Simulation summary

1. WZnN2 (P6_3mc), substitutional silicon impurity at the nitrogen site (6-fold site), x_Si = 6.25%: r²SCAN lattice constant a 2.968 Å, lattice constant c 11.58 Å, mean distance from the doped site to its 6 nearest neighbours 2.333 Å, change in volume per atom 3.976 %
2. PbCo2Mn (Fm-3m): PBEsol lattice constant a 6.006 Å, density 11.65 g/cm³, mean distance to the nearest neighbour 2.601 Å, mean distance from Pb to its 8 nearest neighbours 2.601 Å
3. Ba2SnBiO6 (Fm-3m): r²SCAN lattice constant a 8.510 Å
4. A15 AlNb3, substitutional beryllium impurity at the aluminum site, 1 out of 8: r²SCAN lattice constant a 5.166 Å, mean distance from the doped site to its 12 nearest neighbours 2.835 Å, change in volume per atom -0.942 %
5. SnTe3 (P4/mmm): r²SCAN lattice constant a 4.465 Å, lattice constant c 6.499 Å, density 6.427 g/cm³, mean distance to the nearest neighbour 3.157 Å, shortest distance between two atoms 3.157 Å
6. PtIrZr4 (P4/mcc): r²SCAN lattice constant a 6.581 Å, lattice constant c 5.610 Å, density 10.28 g/cm³, mean distance to the nearest neighbour 2.798 Å, shortest distance between two atoms 2.796 Å
7. GaScMgS4 (Imma), substitutional phosphorus impurity at the sulfur site (next to 1 Ga, 1 Mg and 2 Sc), 1 out of 16: HSE06 lattice constant a 7.357 Å, lattice constant b 7.392 Å, lattice constant c 10.44 Å, mean distance from the doped site to its 4 nearest neighbours 2.607 Å, change in volume per atom 0.749 %
8. FeLiCl4 (I-4): r²SCAN lattice constant a 5.521 Å, lattice constant c 10.38 Å, density 2.148 g/cm³, mean distance to the nearest neighbour 2.229 Å, shortest distance between two atoms 2.201 Å
9. Zn3SrSb3 (R-3): r²SCAN lattice constant a 7.561 Å, lattice constant c 23.81 Å
10. Ti3ScP2 (I4mm): r²SCAN lattice constant a 3.654 Å, lattice constant c 14.07 Å, density 4.427 g/cm³, mean distance to the nearest neighbour 2.612 Å, mean distance from P to its 9 nearest neighbours 2.641 Å
11. HfGe2 (C2/c), substitutional aluminum impurity at the germanium site (6-fold site), 1 out of 20: r²SCAN lattice constant a 3.780 Å, lattice constant b 15.00 Å, lattice constant c 3.761 Å, mean distance from the doped site to its 6 nearest neighbours 2.706 Å, change in volume per atom -0.136 %
12. LuY2LaO6 (R3), substitutional aluminum impurity at the yttrium site (site 1 of 2), 1 out of 6: PBEsol lattice constant a 5.754 Å, lattice constant c 14.81 Å, mean distance from the doped site to its 6 nearest neighbours 2.030 Å, change in volume per atom -3.219 %
13. NiCrP (Pnma): PBEsol (remark: not the ground state) lattice constant a 5.607 Å, lattice constant b 3.498 Å, lattice constant c 6.687 Å, density 7.175 g/cm³, mean distance to the nearest neighbour 2.230 Å, shortest distance between two atoms 2.174 Å [lab value: a = 5.796, b = 3.534, c = 6.812 Å (298 K, powder X-ray diffraction, on the paper's own axes)]
14. ordered Cd0.75Zn0.25S0.25Se0.75 (Pm): HSE06 lattice constant a 6.902 Å, lattice constant b 4.192 Å, lattice constant c 7.335 Å
15. InGeS3, sheet: r²SCAN lattice constant a 6.323 Å, height between the outermost atoms 3.374 Å
16. HfAsO4F (C2/m), substitutional nitrogen impurity at the oxygen site (site 1 of 3), 1 out of 16: HSE06 lattice constant a 8.801 Å, lattice constant b 6.674 Å, lattice constant c 6.475 Å, mean distance from the doped site to its nearest neighbour 1.714 Å, change in volume per atom 0.714 %
17. ordered Sc0.125In0.125Al0.75N (C2/m): r²SCAN lattice constant a 19.53 Å, lattice constant b 2.957 Å, lattice constant c 5.097 Å
18. Mg6Pd5Sn (Immm): r²SCAN lattice constant a 4.465 Å, lattice constant b 6.701 Å, lattice constant c 13.41 Å, density 6.596 g/cm³, mean distance to the nearest neighbour 2.735 Å, shortest distance between two atoms 2.684 Å
19. MoV6 (R-3): r²SCAN lattice constant a 11.19 Å, lattice constant c 2.628 Å, density 7.017 g/cm³, mean distance to the nearest neighbour 2.546 Å, shortest distance between two atoms 2.535 Å
20. Al4MoTi (Imma): r²SCAN lattice constant a 3.778 Å, lattice constant b 4.028 Å, lattice constant c 24.22 Å, density 4.536 g/cm³, mean distance to the nearest neighbour 2.647 Å, shortest distance between two atoms 2.599 Å
21. MgIn2Ga2 (P4/mbm): r²SCAN lattice constant a 7.232 Å, lattice constant c 4.220 Å
22. Sc4SiTe3 (I4/mmm), Ni substituting for Si, 1 in 4: r²SCAN lattice constant a 5.764 Å, lattice constant c 11.77 Å, mean distance from the doped site to its 6 nearest neighbours 2.648 Å, change in volume per atom 0.093 %
23. ZnMg5O6 (Pmmm): r²SCAN lattice constant a 2.978 Å, lattice constant b 4.207 Å, lattice constant c 8.931 Å
24. In2Te3 (P1), Al substituting for In (4-fold site), 1 in 14: r2SCAN+D3(BJ) (remark: doubtful: the cells may differ in a second way, such as a distortion that only some of them made, so their differences needn't come from the stated change) lattice constant a 4.293 Å, lattice constant b 4.292 Å, lattice constant c 10.49 Å
25. Pt2Ge (P31m): PBEsol lattice constant a 6.754 Å, lattice constant c 3.464 Å
26. Ta6VFe (I4/mmm): r²SCAN lattice constant a 4.493 Å, lattice constant c 13.01 Å
27. GaAuBa (P2_13): PBEsol lattice constant a 6.902 Å [lab value: a = 6.935 Å]
28. Ni6TiGe (P4/mmm), substitutional cobalt impurity at the nickel site (next to 8 Ni and 4 Ti), 1 out of 24: PBEsol lattice constant a 3.542 Å, lattice constant c 7.075 Å, mean distance from the doped site to its 12 nearest neighbours 2.504 Å, change in volume per atom -0.080 %
29. CoHfSi (Pnma), substitutional molybdenum impurity at the cobalt site, 1 out of 8: r²SCAN lattice constant a 6.362 Å, lattice constant b 3.863 Å, lattice constant c 7.116 Å, mean distance from the doped site to its 4 nearest neighbours 2.461 Å, change in volume per atom 2.525 %
30. A15 Mo3Sn (Pm-3n): r²SCAN lattice constant a 5.093 Å [lab value: a = 5.094 Å]
31. GaCu2AgS4 (Pmn2_1): r²SCAN lattice constant a 7.610 Å, lattice constant b 6.411 Å, lattice constant c 6.317 Å, density 4.665 g/cm³, mean distance to the nearest neighbour 2.292 Å, shortest distance between two atoms 2.262 Å
32. PdLuAs (P31m), substitutional gold impurity at the palladium site, 1 out of 9: r²SCAN lattice constant a 6.976 Å, lattice constant c 3.950 Å, mean distance from the doped site to its 4 nearest neighbours 2.706 Å, change in volume per atom 0.696 %